Simulation summary

## orthorhombic Cr$_{3}$B$_{4}$ in Immm, at 8 GPa
DFT (r2SCAN) results
V/N: 7.7 Å3/atom
observed: Cr3B4 (Immm) at ambient pressure: volume 8.20 Å³/atom (diffraction)

## trigonal Ru$_{2}$IrO$_{6}$ in P-3m1
hybrid DFT (HSE06) results
V/N: 9.2 Å3/atom

## hexagonal Zr$_{6}$PdSe$_{2}$ in P-62m
DFT (PBEsol) results
V/N: 19.5 Å3/atom

## Li3SbTe4 in Cmmm
PET-MAD-S 1.6 (machine-learned potential) results
V/N: 25.6 Å3/atom

## orthorhombic ordered Hf$_{0.5}$Zr$_{0.5}$Se$_{5}$ in Amm2, -3.6% biaxial strain in the (001) plane
r2SCAN+D3(BJ) results
V/N: 24.6 Å3/atom

## trigonal KLi$_{2}$LaBi$_{2}$ in P-3m1
DFT (PBEsol) results
V/N: 29.7 Å3/atom

## monoclinic MoOBr$_{2}$ in C2/m, +1.2% biaxial strain in the (100) plane
rev-vdW-DF2 results
V/N: 21.8 Å3/atom

## cubic Ba$_{2}$ZnSeO$_{6}$ in Fm-3m, -1.2% uniaxial strain along [001]
BEEF-vdW results
V/N: 13.3 Å3/atom

## orthorhombic CuInTe$_{2}$ in Pmn2$_{1}$, +1.5% biaxial strain in the (001) plane
PET-OMAD-S (machine-learned potential) results
V/N: 30.1 Å3/atom
observed: unstrained CuInTe2 (I-42d): volume 29.33 Å³/atom (diffraction)

## HfZrMo4O16 in C2/m, +1% uniaxial strain along [100]
DFT (PBEsol) results
V/N: 16.5 Å3/atom

## Zr4TiTaN6 in Amm2
DFT (r2SCAN) results
V/N: 11.4 Å3/atom

## cubic Pb$_{4}$SO$_{3}$ in P-43m
DFT (r2SCAN) results
V/N: 24.7 Å3/atom

## monoclinic GeO$_{2}$ in C2/m
DFT (r2SCAN) results
V/N: 9.8 Å3/atom
observed: GeO2 (P42/mnm): volume 9.20 Å³/atom (diffraction)

## BaNaNiF6 in C2
MACE-MPA-0 (machine-learned potential) results
remark: doubtful
V/N: 16.9 Å3/atom

## Mo2Ni in I4/mcm, +1.6% biaxial strain in the (001) plane
PET-OMAD-S (machine-learned potential) results
V/N: 14.0 Å3/atom

## Pd2Pt2Ni3 in Cmmm
MACE-MPA-0 (machine-learned potential) results
V/N: 14.0 Å3/atom

## rhombohedral ZnHfO$_{3}$ in R-3
MACE-MPA-0 (machine-learned potential) results
V/N: 11.9 Å3/atom

## orthorhombic Y$_{3}$Ni$_{4}$Pb$_{4}$ in Immm
DFT (r2SCAN) results
V/N: 20.7 Å3/atom

## tetragonal NbZn$_{2}$Tl in P4/mmm
hybrid DFT (HSE06) results
V/N: 17.2 Å3/atom

## C10H8Cl2AgI2N2 in P-1, -1.2% biaxial strain in the (001) plane
rVV10 results
V/N: 13.5 Å3/atom

## cubic Rh$_{7}$Al in Fm-3m
PET-OMat-S (machine-learned potential) results
V/N: 14.0 Å3/atom

## wolframite-type MnMoO$_{4}$, -1.5% biaxial strain in the (001) plane
DFT (r2SCAN) results
V/N: 11.0 Å3/atom
observed: unstrained MnMoO4 (C2/m): volume 14.23 Å³/atom (diffraction)

## tetragonal AgSbF$_{4}$ in P4/mmm
LAK results
V/N: 14.9 Å3/atom

## tetragonal Pb$_{3}$CdSe$_{4}$ in I4/mmm, at 8 GPa
WC results
V/N: 24.7 Å3/atom